{"formula": "CaTlGaN2", "sg": "Cm", "xc": "HSE06@PBE", "calculated minimum direct energy gap [eV]": 1.057}
{"formula": "Li2O4W", "sg": "Fd-3m", "case": "(001) in-plane biaxial strain of +2.4%, no out-of-plane cell relaxation", "xc": "HSE06@PBE", "calculated minimum direct energy gap [eV]": 6.508}
{"formula": "GeN8Si3Sn2", "sg": "Pm", "case": "+1% biaxial strain parallel to (001)", "xc": "HSE06@PBE", "calculated minimum direct energy gap [eV]": 3.406}
{"formula": "HfO6Pb2Ti", "sg": "P4mm", "xc": "GW (G0W0@PBEsol)", "calculated minimum direct energy gap [eV]": 3.330}
{"formula": "CdHgS2", "sg": "P3m1", "case": "at the lattice parameters of CdHgSe2", "xc": "HSE06+D3(BJ)", "calculated minimum direct energy gap [eV]": 0.952}
{"formula": "thortveitite-type As2Mg2O7", "case": "under uniaxial strain of +1.6% in the [100] direction", "xc": "HSE06@PBE", "calculated minimum direct energy gap [eV]": 5.126}
{"formula": "antifluorite K2Te", "xc": "GW (G0W0@LDA)", "calculated minimum direct energy gap [eV]": 3.523}
{"formula": "cuprite (Cu2O)", "case": "(001) in-plane biaxial strain of +4.5%, no out-of-plane cell relaxation", "xc": "DFT (LDA)", "calculated minimum direct energy gap [eV]": 0.221, "experiment": "unstrained Cu2O (Pn-3m): band gap 2.0 eV (0 K)"}
{"formula": "Cs2FH", "sg": "R-3m", "case": "+2.4% [0001] uniaxial strain, lateral dimensions fixed", "xc": "HSE06@PBE", "calculated minimum direct energy gap [eV]": 4.389}
{"formula": "AsLa", "sg": "F-43m", "xc": "PBE+D3(BJ)", "calculated minimum direct energy gap [eV]": 1.414}
{"formula": "AlGaInP3", "sg": "Imm2", "xc": "DFT (PBE)", "calculated minimum direct energy gap [eV]": 1.517}
{"formula": "AsLi2O12SbSr6", "sg": "R-3", "case": "-0.8% biaxial strain parallel to (11-20)", "xc": "PW91", "calculated minimum direct energy gap [eV]": 3.501}
{"formula": "O6Pb2TiZr", "sg": "P4mm", "xc": "AM05", "calculated minimum direct energy gap [eV]": 2.097}
{"formula": "AlGaSb2", "sg": "P-4m2", "case": "(001) in-plane biaxial strain of -3%, no out-of-plane cell relaxation", "xc": "RPBE", "calculated minimum direct energy gap [eV]": 0.663}
{"formula": "Al2PAs", "sg": "R3m", "xc": "DFT (PBEsol)", "calculated minimum direct energy gap [eV]": 2.101}
{"formula": "SiGe", "sg": "P3m1", "xc": "PBE0@PBE", "calculated minimum direct energy gap [eV]": 1.879}
{"formula": "KI", "sg": "Fm-3m", "case": "at 1.5 GPa", "xc": "GW (G0W0@LDA)", "calculated minimum direct energy gap [eV]": 6.171, "experiment": "KI (Fm-3m) at ambient pressure: band gap 6.17 eV"}
{"formula": "Ge4SSe3", "sg": "Pm", "case": "+1% [001] uniaxial strain, lateral dimensions fixed", "xc": "HSE06@PBE", "calculated minimum direct energy gap [eV]": 1.448}
{"formula": "AlN3Y2", "sg": "P-3m1", "case": "P = 10 GPa", "xc": "DFT (r2SCAN)", "calculated minimum direct energy gap [eV]": 1.793}
{"formula": "BiSb3Se3Te3", "case": "atomically thin sheet", "xc": "HSE06@PBE", "calculated minimum direct energy gap [eV]": 1.432}
{"formula": "rock-salt BrRb", "case": "P = 0.5 GPa", "xc": "HSE06@PBE", "calculated minimum direct energy gap [eV]": 5.463, "experiment": "BrRb (Fm-3m) at ambient pressure: band gap 7.2 eV"}
{"formula": "HfSe4Ti", "sg": "Cmmm", "case": "under uniaxial strain of +3% in the [100] direction", "xc": "LAK", "remark": "doubtful: the gap is so narrow that the bands may be crossed or inverted", "calculated minimum direct energy gap [eV]": 0.124}
{"formula": "PtS2Se2Sn", "sg": "P3m1", "xc": "PBE0@PBE", "calculated minimum direct energy gap [eV]": 2.190}
{"formula": "Hf2SSe3", "sg": "P3m1", "case": "under uniaxial strain of -1.2% in the [11-20] direction", "xc": "PBE+D3(BJ)", "remark": "doubtful: the gap is so narrow that the bands may be crossed or inverted", "calculated minimum direct energy gap [eV]": 1.094, "experiment": "unstrained Hf2SSe3 (alloy, P-3m1): band gap 1.35 eV (300 K, optical absorption edge)"}
{"formula": "stishovite (O2Si)", "xc": "DFT (PBEsol)", "calculated minimum direct energy gap [eV]": 5.318, "experiment": "optical gap 8.75 eV (single crystal, 290 K, optical absorption threshold)"}
{"formula": "AlAs3GaIn", "sg": "Cm", "xc": "DFT (PBEsol)", "calculated minimum direct energy gap [eV]": 0.495}
{"formula": "AlN", "case": "atomically thin sheet", "xc": "hybrid DFT (HSE06)", "calculated minimum direct energy gap [eV]": 4.796}
{"formula": "BC2N", "sg": "P2221", "case": "-1.6% biaxial strain parallel to (010)", "xc": "PBE0", "calculated minimum direct energy gap [eV]": 4.125}
{"formula": "InN6Sc2Y3", "sg": "P2/m", "case": "under uniaxial strain of -0.75% in the [100] direction", "xc": "PW91", "calculated minimum direct energy gap [eV]": 0.541}
{"formula": "InN2Sc", "sg": "P-4m2", "case": "+0.5% biaxial strain parallel to (001)", "xc": "DFT (PBE)", "calculated minimum direct energy gap [eV]": 2.043}
{"formula": "La2OSe2", "case": "atomically thin sheet", "xc": "optB88-vdW", "calculated minimum direct energy gap [eV]": 0.199}
{"formula": "HfO9Pb3Ti2", "sg": "P4mm", "xc": "hybrid DFT (HSE06)", "calculated minimum direct energy gap [eV]": 3.916}